| compound | symmetry | case | method | theoretical band gap E_g [eV] | measured |
|---|---|---|---|---|---|
| (110) B2 ThSb surface | - | slab thickness = 16.2 Å | hybrid DFT (HSE06) | 0.0 | - |
| La3Zn2 | I4/mmm | - | hybrid DFT (HSE06) | 0.0 | - |
| RhAgTe4 | P2/m | - | MVS | 0.0 | - |
| Zr3ScCo8Al4 | Pm-3m | - | hybrid DFT (HSE06) | 0.0 | - |
| (100) FrAuSe surface | Cmcm | slab thickness = 3.6 Å | sX-LDA | 1.8 | - |
| (010) Nb2CuSi2 surface | Immm | slab thickness = 12.9 Å | HSE03 | 0.0 | - |
| ceria (CeO2) | Fm-3m | - | hybrid DFT (HSE06) | 3.6 | band gap = 3.2 eV (approximate value) |
| (100) PdAgF4 surface | C2/m | slab thickness = 10.7 Å | DFT (PBEsol) | 0.0 | - |
| Ba6Mg6AsP5H6 | P31m | - | DFT (r2SCAN) | 2.3 | - |
| CdHg3Se4 | I-42m | - | HSEsol | 0.2 | - |
| InGa2AlPN3 | Cm | - | hybrid DFT (HSE06) | 0.6 | - |
| MgHf2Ni2 | - | (100) surface slab, approximately 7 Å thick, indexed in the ordered unit cell, with Zr on the outermost Hf sites | DFT (PBEsol) | 0.0 | - |
| Y8IrZn2 | C2/m | - | HSE12s | 0.0 | - |
| TiRuPtAl | P4mm | - | hybrid DFT (HSE06) | 0.0 | - |
| SrZn2Ge2 | P4/nmm | - | DFT (PBEsol) | 0.0 | SrZn2Ge2 (I4/mmm): band gap = 0 eV (metallic, no gap) |
| InGa3As2P2 | Pmm2 | - | r²SCAN0 | 2.4 | - |